* Ti2Ge3C5 (space group R3m): GGA-PBEsol volume 12.3 Å³/atom
* Fr2KScI6 (space group Fm-3m): PET-MAD-S 1.6 (machine-learned potential) volume 48.3 Å³/atom
* HgZn4Te5 (space group Imm2): Stillinger-Weber (force field) volume 29.4 Å³/atom
* palladium tin telluride PdSnTe (space group F-43m): SevenNet-l3i5 (machine-learned potential) volume 24.8 Å³/atom
* barium hafnium titanium oxide Ba3HfTi2O9 (space group P-3m1): SevenNet-0 (machine-learned potential) volume 13.7 Å³/atom
* intermetallic Mg2CoAg (space group P4/mmm): DFT-LDA volume 14.7 Å³/atom
* lanthanum scandium oxide LaSc3O6 (space group R3): GGA-PBEsol volume 12.5 Å³/atom
* Sn3Ge3N8 (space group R-3m): PET-MAD-S 1.6 (machine-learned potential) volume 11.5 Å³/atom
* Ge5Si3 (space group Pm), +3.6% isotropic strain within the (001) plane: GFN1-xTB (tight binding) volume 24.6 Å³/atom
* intermetallic Ti2Sn (space group P6_3/mmc): HSE volume 17.9 Å³/atom [experimental value: volume 17.81 Å³/atom (diffraction)]
* MgTiSiO5 (space group Cc): GGA-PBEsol volume 11.1 Å³/atom
* Co2GaGe (space group Fm-3m), +1.5% biaxial strain in the (001) plane: HSE volume 12.1 Å³/atom
* ZrTi2Pt3Si3 (space group P3m1), +1% biaxial strain in the (0001) plane: PET-OMat-S (machine-learned potential) volume 18.0 Å³/atom
* Fr2S3 (space group Cmc21): rMS-RPBEl (remark: doubtful: it relaxed to a cell whose proportions differ from the given one's by over 8%) volume 43.0 Å³/atom
* Hf3Ti3Mo2WCu3 (space group Imm2): r²SCAN volume 16.2 Å³/atom
* intermetallic Ta2Co (space group I4/mcm), -3% isotropic strain within the (001) plane: EAM (force field) volume 15.4 Å³/atom [experimental value: unstrained Ta2Co (I4/mcm): volume 15.49 Å³/atom (diffraction)]